First-principles data

- RuO2 (P42/mnm, #136), (001) in-plane biaxial strain of +2.4%, no out-of-plane cell relaxation: MACE-MPA-0 (machine-learned potential) elastic strain energy 17.31 meV/atom, average in-plane stress (tensile positive) 10.19 GPa
- SrYPd4C4 (F222, #22): MACE-MPA-0 (machine-learned potential) atomic volume 14.5 A^3/atom
- GaAl6PAs6 (Imm2, #44): PET-OMAD-S+D3(BJ) (machine-learned potential) atomic volume 21.9 A^3/atom
- Ag2AuIn3Sn2 (Pm, #6): GGA-PBE heat of formation -0.04 eV per atom
- HfTiO4 (I-4m2, #119), (100) in-plane biaxial strain of -2%: GGA-PBE c-axis length 9.960 Å, theoretical density 6.335 g/cm3, average nearest-neighbor distance 1.976 Å, shortest Hf nearest-neighbour distance 2.003 Å, maximum first-shell bond length around hafnium 2.187 Å, lattice strain perpendicular to the (100) planes 1.558 %; vs expt.: unstrained HfTiO4 (Pbcn): density = 7.21 g/cm³
- MoSSe (P-6m2, #187), (0001) in-plane biaxial strain of -2%: DFT-LDA softest optical mode frequency at q = 0 (negative if unstable) 33.41 cm^-1
- CaTa2Pb2 (P4/nmm): MACE-MPA-0 (machine-learned potential) (remark: without LO-TO splitting) highest Γ-point phonon frequency 169 cm^-1
- Ta2W2CN (P2/m, #10), +0.75% [100] uniaxial strain: r²SCAN density of electronic states g(E) within roughly 0.2 eV on either side of the Fermi level 0.430 states/eV per atom, elastic strain energy 0.456 meV/atom, uniaxial normal stress (compression negative) 1.846 GPa
- CdZn4S5 (R3m, #160): PET-OMat-S (machine-learned potential) softest optical mode frequency at q = 0 (negative if unstable) 39.85 cm^-1
- thortveitite-type Y2Si2O7, +3% [001] uniaxial strain, lateral dimensions fixed: r²SCAN calculated lowest direct band-gap energy E_dir 5.433 eV
- Nb2AgCu (P4mm, #99): PET-MAD-S 1.6 (machine-learned potential) (remark: without LO-TO splitting) highest Γ-point phonon frequency 235 cm^-1
- Pb2ZrTiO6 (I4/m, #87), (001) in-plane biaxial strain of +3%: GGA-PBEsol m_h* (harmonic average over directions) 0.603 m₀, elastic strain energy 19.75 meV/atom, average in-plane stress (tensile positive) 7.954 GPa
- NiCu (P-6m2): PET-OMat-S (machine-learned potential) atomic volume 11.2 A^3/atom
- LiNbO3-type InFeO3 (R3c): r²SCAN (remark: not the ground state) highest spin moment of any atom 4.143 Bohr magnetons
- Co4AgCu3 (I4/mmm, #139), +1.6% [001] uniaxial strain: GGA-PBE density of electronic states g(E) within roughly 0.2 eV on either side of the Fermi level 0.979 states/eV per atom, spin polarisation in the vicinity of the Fermi level -70.51 %, highest spin moment of any atom 1.811 Bohr magnetons, elastic strain energy 0.730 meV/atom
- fergusonite LaNbO4, (001) in-plane biaxial strain of +1.5%: GGA-PBEsol calculated bandgap energy 3.73 eV; vs expt.: unstrained LaNbO4 (monoclinic fergusonite, C2/c): band gap = 4.35 eV (powder, UV-vis diffuse reflectance)
- NbMoN2 (P-3m1, #164), ordering with P-3m1 symmetry, 62% of pairs unlike: GGA-PBEsol density of electronic states g(E) within roughly 0.4 eV on either side of the Fermi level 0.429 states/eV per atom
- KScHf2O6 (P4/mmm): GGA-PBEsol (remark: doubtful) m_h* (harmonic average over directions) 1.179 m₀
- HfCo2NiSi4 (Pm, #6): GGA-PBE density of electronic states g(E) within roughly 0.2 eV on either side of the Fermi level 0.476 states/eV per atom
- Ni2Cu3Al3 (P-6m2, #187): DFT-LDA (remark: doubtful: it includes the strain energy of another functional's geometry) heat of formation -0.26 eV per atom
- NaAlSiO4 (P63): GGA-PBE heat of formation -2.73 eV per atom; vs expt.: NaAlSiO4 (nepheline, P63): formation enthalpy = -2092.1 kJ/mol (298.15 K)
- Sc6InN7 (R-3m, #166), +1.5% [11-20] uniaxial strain: GGA-PBE (remark: doubtful: the gap is so narrow that the bands may be inverted) m_h* (harmonic average over directions) 0.398 m₀
- CdTiO3 (Pnma, #62): PBE0 calculated lowest direct band-gap energy E_dir 4.398 eV; vs expt.: band gap = 2.8 eV (powder, diffuse reflectance)
- Ti2TaNbN4 (P2/m, #10): DFT-LDA (remark: doubtful: it includes the strain energy of another functional's geometry) heat of formation -2.01 eV per atom
- Sn3GeO8 (Cmmm, #65), +1% [010] uniaxial strain: PET-OMAD-S (machine-learned potential) elastic strain energy 1.263 meV/atom, uniaxial normal stress (compression negative) 3.465 GPa
- lonsdaleite (C) (P63/mmc, #194): GGA-PBEsol (remark: without LO-TO splitting) highest Γ-point phonon frequency 1314 cm^-1; vs expt.: C (diamond, Fd-3m): highest zone-centre phonon = 1332 cm⁻¹ (single crystal, T2g, Raman)
- In4ClI3 (P3m1, #156): DFT-LDA softest optical mode frequency at q = 0 (negative if unstable) 15.70 cm^-1
- MnFeCo6 (P4/mmm, #123), 6 GPa: GGA-PBEsol lattice parameter a 3.417 Å, c-axis length 6.840 Å, theoretical density 9.657 g/cm3, average nearest-neighbor distance 2.403 Å, shortest Co nearest-neighbour distance 2.398 Å, maximum first-shell bond length around cobalt 2.436 Å
- Ag3SnP7 (P21/m, #11): HSE06@PBE calculated bandgap energy 1.12 eV
- Lu4PdGe8 (Pmm2, #25): CHGNet 0.3.0 (machine-learned potential) atomic volume 20.1 A^3/atom
- WRu3 (Pm-3m, #221), constrained to the NbRu3 lattice: r2SCAN+rVV10 elastic stiffness constant C44 228.6 GPa, isotropic Poisson ratio (VRH) 0.260, longitudinal sound velocity v_l (polycrystalline) 6.151 km s⁻¹, polycrystalline shear wave velocity 3.502 km s⁻¹, Debye temperature from elastic constants 475.7 K
- Sc2GaAl3N6 (Cm, #8): SevenNet-l3i5 (machine-learned potential) bulk modulus K 166 GPa